First-principles data

According to TPSS, tetragonal bismuth oxytelluride (Bi$_{2}$O$_{2}$Te) in I4/mmm has a density of states within about 0.2 eV of the Fermi level of 0.059 states/eV per atom.

According to GGA-PBEsol, Pd2NiSiGe2 in P-4m2 has a density of states within about 0.2 eV of the Fermi level of 0.305 states/eV per atom.

According to DFT-LDA, tetragonal Au1 Ca1 Ga6 in P4/mmm (at p = 5 GPa) has a density of states within about 0.2 eV of the Fermi level of 0.242 states/eV per atom.

At the BLYP level, cubic Ba2 Co1 Se6 Sr1 in Fm-3m shows a density of states within about 0.2 eV of the Fermi level of 1.235 states/eV per atom, a spin polarisation near the Fermi level of -34.42 % and a largest spin moment on one atom of 0.431 μB.

At the GGA-PBEsol level, MgPd5Al4 in P4/mmm (-2% biaxial strain in the (100) plane) shows a density of states within about 0.2 eV of the Fermi level of 0.343 states/eV per atom and a mean in-plane stress, positive in tension of -2.713 GPa.

According to LAK, hexagonal Ga1 Mg4 Pb1 Pt2 in P-6m2 has a density of states within about 0.2 eV of the Fermi level of 0.185 states/eV per atom.

At the BEEF-vdW level, Co2CuAl3 in P4/mmm (-0.75% biaxial strain in the (100) plane) shows a density of states within about 0.2 eV of the Fermi level of 0.447 states/eV per atom, an energy relative to the unstrained cell of 1.077 meV/atom and a mean in-plane stress, positive in tension of -1.841 GPa.

According to GGA-PBEsol, FeIr2Ge in Fm-3m has a density of states within about 0.2 eV of the Fermi level of 1.377 states/eV per atom, a mean Fermi velocity of 2.002 10⁵ m/s, a spin polarisation near the Fermi level of -65.75 % and a largest spin moment on one atom of 2.795 μB.

At the GGA-PBEsol level, orthorhombic Nb7 Ta1 in Immm shows a density of states within about 0.2 eV of the Fermi level of 1.476 states/eV per atom.

At the WC level, cubic Co1 Ir3 in Pm-3m (-2.4% (001) biaxial strain) shows a density of states within about 0.2 eV of the Fermi level of 1.385 states/eV per atom and a mean Fermi velocity of 4.098 10⁵ m/s.

According to N12, trigonal In1 Sc1 Si2 in P-3m1 (fixed ScAlSi$_{2}$ cell) has a density of states within about 0.2 eV of the Fermi level of 0.319 states/eV per atom.

At the r2SCAN+rVV10 level, trigonal Li1 Mn2 P2 Yb1 in P-3m1 (remark: not the ground state; doubtful) shows a density of states within about 0.2 eV of the Fermi level of 1.171 states/eV per atom.

According to r²SCAN, orthorhombic Al3 Co3 Ta1 Ti1 in Pmm2 (remark: doubtful: the cells may be in different spin or electronic states, so their differences needn't come from the stated change) has a density of states within about 0.2 eV of the Fermi level of 0.694 states/eV per atom.

At the rev-vdW-DF2 level, rhombohedral Ge2 Mn1 Te4 in R-3m (+1% (0001) biaxial strain) shows a density of states within about 0.2 eV of the Fermi level of 0.528 states/eV per atom, a spin polarisation near the Fermi level of 19.07 %, a largest spin moment on one atom of 3.286 μB and a mean in-plane stress, positive in tension of 0.733 GPa.

According to r²SCAN, rhombohedral Al1 Ca1 Cu2 in R-3m (fixed BaCu$_{2}$Al cell) has a density of states within about 0.2 eV of the Fermi level of 0.446 states/eV per atom, a mean Fermi velocity of 7.554 10⁵ m/s, a shear modulus (Hill average) of 17.22 GPa, a Young's modulus (Hill average) of 42.91 GPa, an elastic constant C11 of 116.9 GPa and an elastic constant C12 of 30.58 GPa.

According to DFT-LDA, hexagonal C2 Mn1 W1 in P6$_{3}$/mmc (fixed MnWN$_{2}$ cell) has a density of states within about 0.2 eV of the Fermi level of 0.506 states/eV per atom and a largest spin moment on one atom of 0.000 μB.

According to HSE, Fe3Co4 in R3 has a density of states within about 0.2 eV of the Fermi level of 0.260 states/eV per atom, a spin polarisation near the Fermi level of -24.69 % and a largest spin moment on one atom of 3.146 μB.

According to AM05, tetragonal Au2 Pt1 Sc1 in P4/mmm has a density of states within about 0.2 eV of the Fermi level of 0.787 states/eV per atom and a mean Fermi velocity of 3.349 10⁵ m/s.

At the GGA-PBEsol level, tetragonal Ba1 Co1 La1 Mg2 in P4/mmm shows a density of states within about 0.2 eV of the Fermi level of 0.761 states/eV per atom, a shear modulus (Hill average) of 22.54 GPa, a Young's modulus (Hill average) of 56.34 GPa, an elastic constant C11 of 76.00 GPa, an elastic constant C12 of 2.76 GPa and an elastic constant C13 of 21.09 GPa.

At the MVS level, L21 TaCo$_{2}$Al (+1% (001) biaxial strain) shows a density of states within about 0.2 eV of the Fermi level of 0.209 states/eV per atom, a mean Fermi velocity of 4.456 10⁵ m/s, a spin polarisation near the Fermi level of 98.28 % and a largest spin moment on one atom of 1.189 μB. Experimentally, unstrained TaCo2Al (Fm-3m) has an ordered moment of 0.75 μB (for Co).

At the BEEF-vdW level, Sc4As3S in Cmmm (on the lattice of Sc4P3S) shows a density of states within about 0.2 eV of the Fermi level of 0.232 states/eV per atom.

At the HISS level, rhombohedral Bi3 S4 in R-3m (+1.6% (0001) biaxial strain) shows a density of states within about 0.2 eV of the Fermi level of 0.292 states/eV per atom.

At the BEEF-vdW level, rhombohedral Cl6 K1 Rh1 in R-3 (remark: doubtful: a missing or small moment may come from starting with too little spin, or none) shows a density of states within about 0.2 eV of the Fermi level of 1.338 states/eV per atom.

At the r²SCAN level, monoclinic Ag3 La1 Y1 Zn1 in Cm shows a density of states within about 0.2 eV of the Fermi level of 0.657 states/eV per atom.